First-principles data

Crystal & Space group & System & Theory & Calculated bandgap energy [eV] & measured \\
\hline
Al$_{5}$InN$_{6}$ & P31m, #157 & - & PBE & 2.90 & - \\
gamma-gallium(II) selenide & - & nanosheet, thickness of 3 layers & PBE & 1.25 & GaSe (R3m): band gap = 3.5 eV (film, doped, 1 layer, 77 K, Scanning tunnelling spectroscopy) \\
rutile germanium oxide (001) & - & t$_{film}$ = 5.8 Å & revTPSS & 2.67 & bulk GeO2 (rutile, P42/mnm): band gap = 4.68 eV \\
BaSe2 & C2/c & - & LDA & 0.34 & - \\
ordered AlP$_{0.5}$As$_{0.5}$ (11$\bar{2}$0) & P3m1, #156 & t$_{film}$ = 5.9 Å & PBE+D4 & 1.12 & - \\
In3Ga3Se4S2 & - & sheet & HSE06@PBE & 2.65 & - \\
L10 PdZn (101) & - & t$_{film}$ = 13.3 Å & r2SCAN & 0.00 & - \\
Ru$_{3}$Pt (100) & Imm2, #44 & t$_{film}$ = 8.1 Å & PBEsol & 0.00 & - \\
ordered Sn$_{0.25}$Si$_{0.5}$Ge$_{0.25}$ & Cm, #8 & - & HSE06 & 0.36 & - \\
ordered Mg$_{0.25}$Cd$_{0.75}$O & Cmc2$_{1}$, #36 & - & HSE06@PBE & 1.75 & - \\
Al$_{2}$CS (11$\bar{2}$0) & R$\bar{3}$m, #166 & t$_{film}$ = 6.4 Å & PBE+D4 & 0.47 & - \\
ordered In$_{1.5}$Al$_{0.5}$O$_{3}$ & Cm, #8 & - & WC & 0.81 & - \\
PbSnGeTe$_{4}$ & R3m, #160 & nanosheet, thickness of 2 layers & rev-vdW-DF2 & 0.00 & - \\
Hg$_{2}$GeO$_{4}$ & Fddd, #70 & nanosheet, thickness of 2 layers & HSE06@PBE & 3.70 & - \\
ordered Ta$_{0.5}$Nb$_{0.5}$Ga$_{3}$ (010) & C2/m, #12 & t$_{film}$ = 5.7 Å & PBE & 0.00 & - \\
body-centered cubic tantalum metal (110) & - & t$_{film}$ = 16.3 Å & PBEsol & 0.00 & bulk Ta (Im-3m): band gap = 0 eV (a metal, no gap) \\
PbSn2O3 & P21/m & (010) surface, 3.9 Å film & HSE06@PBE & 2.29 & - \\
Ba$_{3}$GaN$_{3}$ (0001) & P6$_{3}$/m, #176 & t$_{film}$ = 5.7 Å & PBE0@PBE & 2.35 & - \\
rock-salt tin monotelluride (001) & - & t$_{film}$ = 16.0 Å & LDA & 0.19 & bulk SnTe (NaCl type, Fm-3m): band gap = 0.18 eV (at L) \\
In6Se5S & Cm & - & PBE0@PBE & 1.72 & - \\
hexagonal zinc telluride (10$\bar{1}$0) & P6$_{3}$mc, #186 & t$_{film}$ = 7.5 Å & PBE & 1.73 & ZnTe (P63mc): band gap = 2.3 eV (nanostructure, micro-photoluminescence of single nanowires at room temperature) \\
trigonal Te & P3121 & (0001) surface, 7.9 Å film & HSE06+D3(BJ) & 0.00 & bulk Te (hexagonal, P3121): band gap = 0.33 eV \\
YGa$_{2}$AlN$_{4}$ & P3m1, #156 & - & PBE & 2.01 & - \\
TiNiGe (010) & Pnma, #62 & t$_{film}$ = 7.4 Å & PBE & 0.00 & - \\